ZrPt2Mg (P42/mmc); MS1 (remark: doubtful: it includes the strain energy of another functional's geometry); ΔHf: -0.96 eV/atom
Tl₂PdF₃Br (Amm2, #38), strained +6.75% in shear between [001] and [100]; B3PW91; theoretical Eg: 3.21 eV
Rh₂Ga₂Ge (P-3m1, #164); SG4 (remark: doubtful: the average over energy may be far from the value at the Fermi level itself, and can even change the other way); electronic density of states near the Fermi level (within about 0.2 eV): 0.514 states/eV per atom
PbZrO3 (R-3c); hybrid DFT (HSE06); volume: 14.1 Å^3/atom; vs measured: PbZrO3 (Pbam): volume = 14.27 Å³/atom (100 K, diffraction)
MgTi₃Ru₄ (R-3m, #166), (0001)-plane biaxial strain: -1%; r2SCAN+SOC; volume: 14.3 Å^3/atom
Hf3O (R32); DFT (r2SCAN); ΔHf: -1.51 eV/atom
CaPdSi2Ge (I4mm); DFT (r2SCAN); electronic density of states near the Fermi level (within about 0.2 eV): 0.290 states/eV per atom
CoCu₃ (Cmcm, #63), parallel magnetic moments; HISS (remark: doubtful); net magnetization: 0.49 Bohr magnetons per atom
MgCo₄In₃ (P4/mmm, #123); hybrid DFT (HSE06); ΔHf: 0.33 eV/atom
CH₇P₇Se₄ (Pc, #7); DFT-LDA (remark: doubtful: it includes the strain energy of another functional's geometry); ΔHf: 0.15 eV/atom
IrPt6Ag3 (P3m1); MACE-MPA-0 (machine-learned potential); elastic stiffness coefficient c44: 22.03 GPa; Poisson's ratio νH in the Hill approximation: 0.385; polycrystalline P-wave velocity: 3.727 km/s; speed of sound (shear waves, polycrystal): 1.612 km/s; Debye characteristic temperature from elastic data: 214.7 K
ZrCoSi (Pnma, #62), (010)-plane biaxial strain: +1.2%; optPBE-vdW; electronic density of states near the Fermi level (within about 0.4 eV): 0.755 states/eV per atom; E_strain: 3.531 meV atom⁻¹; average in-plane stress (tensile positive): 3.124 GPa
MnPd₇ (I4/mmm, #139); DFT (PBEsol); theoretical Eg: 0.00 eV
ScTe (P6₃/mmc, #194), (10-10)-plane biaxial strain: -0.75%; optB88-vdW; volume: 25.3 Å^3/atom; vs measured: unstrained ScTe (P63/mmc): volume = 24.71 Å³/atom (293 K, diffraction)
MoCrIr₆ (P4/mmm, #123), under uniaxial strain of -1.5% in the [100] direction; DFT (PBEsol); volume: 13.8 Å^3/atom
Cu2ZnSnS2Se2 (C2); DFT (PBEsol); volume: 21.0 Å^3/atom
Ta2TiBi (Cmcm); DFT (r2SCAN); volume: 19.9 Å^3/atom
CSe₂ (P-3m1, #164); SOGGA11; theoretical Eg: 0.00 eV
NbVF₆ (I4/mmm, #139), (110)-plane biaxial strain: -1%; hybrid DFT (HSE06); largest on-site spin moment: 2.604 Bohr magnetons
C₂₀H₁₃Br₂N (P-1, #2); r2SCAN+D4 (remark: doubtful); electron band mass: 5.37 m₀
Pt₃Ag₂Cu₂ (I4mm, #107); SevenNet-0 (machine-learned potential); bulk elastic modulus: 157 GPa
LaPtIn4Ga2 (P4/mmm); DFT (r2SCAN); ΔHf: -0.58 eV/atom
MnCo5Al4 (P4/mmm), at 5 GPa; DFT (r2SCAN); reflectance (589 nm): 45.59 %; real part of the complex refractive index at 589 nm: 3.039; imaginary part of the refractive index at 589 nm: 2.455; real part of the complex refractive index at 193 nm: 1.966; imaginary part of the refractive index at 193 nm: 1.927
Heusler FeCo₂Ga, P = 6 GPa; DFT (PBEsol); cell length a: 5.611 Å; mass density: 9.151 g cm⁻³; average nearest-neighbor distance ⟨dNN⟩: 2.430 Å; d_min(Fe–first shell): 2.430 Å; d_max from Fe to its first coordination shell: 2.430 Å; volume strain εV: -2.550 %; vs measured: FeCo2Ga (Fm-3m) at ambient pressure: a = 5.751 Å (powder X-ray diffraction)
NiCo₆Al (P4/mmm, #123); MACE-MPA-0 (machine-learned potential); wavenumber of the lowest-lying optical phonon at the Brillouin zone centre (negative if imaginary): 140.8 cm⁻¹
AgFeO₂ (P6₃/mmc, #194), magnetic ordering: 90° spiral; DFT (PBEsol); average nearest-neighbor distance ⟨dNN⟩: 1.967 Å
PdSe₅SF₂ (P1, #1); evGW@r2SCAN; theoretical Eg: 2.19 eV
Mg₂Zr₂Pt₃ (R-3m, #166); DFT (r2SCAN); volume: 19.1 Å^3/atom
Ti5MoRu4 (P4/mmm), +3% shear strain between [001] and [110]; hybrid DFT (HSE06); electronic density of states near the Fermi level (within about 0.2 eV): 0.365 states/eV per atom; E_strain: 2.804 meV atom⁻¹; σ_shear: 2.262 GPa
LaYAl2O6 (Imm2), +0.8% uniaxial strain along [100]; DFT (r2SCAN); electron band mass: 0.76 m₀
Au3In (I4/mmm); DFT (r2SCAN); reflectance (589 nm): 74.18 %; real part of the complex refractive index at 589 nm: 1.478; imaginary part of the refractive index at 589 nm: 4.094; real part of the complex refractive index at 193 nm: 1.514; imaginary part of the refractive index at 193 nm: 1.671
Ta₃C₂ (Cmcm, #63); hybrid DFT (HSE06); ΔHf: -0.57 eV/atom